First-principles data

[PET-OMAD-S (machine-learned potential)] orthorhombic RuW2NbO8 (Cmmm), +4.5% uniaxial strain parallel to [001]: cell volume per atom = 11 Å³ per atom
[LAK] NaCl-type SnSb: cell volume per atom = 31 Å³ per atom [expt.: volume 28.79 Å³/atom (diffraction)]
[PBE] tetragonal Zr2Au (I4/mmm): cell volume per atom = 21 Å³ per atom [expt.: volume 20.52 Å³/atom (diffraction)]
[PBE] NaBr (Pm-3m): cell volume per atom = 26 Å³ per atom [expt.: NaBr (Fm-3m): volume 26.64 Å³/atom (diffraction)]
[PBE] tetragonal LaTaO4 (P-4m2): cell volume per atom = 13 Å³ per atom [expt.: LaTaO4 (Cmc21): volume 13.63 Å³/atom (diffraction)]
[PET-OMat-S (machine-learned potential)] HgAsSe2 (R-3m): cell volume per atom = 24 Å³ per atom
[PET-OMat-S+D3(BJ) (machine-learned potential)] tetragonal CdSnO2 (P4mm), pressure: 4.5 GPa: cell volume per atom = 15 Å³ per atom
[PET-OMat-S (machine-learned potential)] tetragonal ordered W0.2Mo0.8 (I4/m), (100) biaxial strain, ε = +0.5%: cell volume per atom = 16 Å³ per atom
[PET-MAD-S 1.6 (machine-learned potential)] orthorhombic ordered CdS0.8Se0.2 (Immm): cell volume per atom = 21 Å³ per atom
[PBEsol] hexagonal ordered Ge0.5Sn0.5O2 (P63mc): cell volume per atom = 25 Å³ per atom
[r²SCAN] hexagonal HfAl (P-6m2): cell volume per atom = 19 Å³ per atom
[PET-OMAD-S (machine-learned potential)] orthorhombic ordered Ta0.5Nb0.5Sb (Imm2), (100) biaxial strain, ε = +0.8%: cell volume per atom = 21 Å³ per atom
[PBE] monoclinic Fe4Ir2PtNi (C2/m): cell volume per atom = 13 Å³ per atom
[EAM (force field)] monoclinic Co2Pt3Ni (C2/m), (001) biaxial strain, ε = -1.5%: cell volume per atom = 13 Å³ per atom
[PET-OMAD-S (machine-learned potential)] Sc2O2S (P63/mmc): cell volume per atom = 13 Å³ per atom [expt.: volume 13.43 Å³/atom (diffraction)]
[PBEsol] rhombohedral MoNi (R-3m): cell volume per atom = 13 Å³ per atom
[PBE] orthorhombic La2NCl3 (Ibam), (001) biaxial strain, ε = +1%: cell volume per atom = 26 Å³ per atom
[PBE] trigonal HfTiSi2C4 (P3m1), (0001) biaxial strain, ε = -3%: cell volume per atom = 12 Å³ per atom
[PBE+D3] CdI2-type MgI2 (P-3m1), +2.4% biaxial strain in the (0001) plane (remark: doubtful): cell volume per atom = 36 Å³ per atom [expt.: unstrained MgI2 (P-3m1): volume 34.18 Å³/atom (150 K, diffraction)]
[PET-MAD-S 1.6 (machine-learned potential)] monoclinic InGaAl2P4 (Pm), -1.5% uniaxial strain parallel to [010]: cell volume per atom = 22 Å³ per atom
[PBE] hexagonal LaYBr3Cl3 (P-6): cell volume per atom = 28 Å³ per atom
[r²SCAN] Li2AgSn (Fm-3m): cell volume per atom = 17 Å³ per atom [expt.: volume 17.68 Å³/atom (diffraction)]
[PBEsol] cubic YP (F-43m): cell volume per atom = 30 Å³ per atom [expt.: YP (Fm-3m): volume 22.57 Å³/atom (diffraction)]
[SevenNet-l3i5 (machine-learned potential)] tetragonal YTaO4 (P-4m2), pressure: 6 GPa: cell volume per atom = 11 Å³ per atom [expt.: YTaO4 (P2/c) at ambient pressure: volume 12.22 Å³/atom (diffraction)]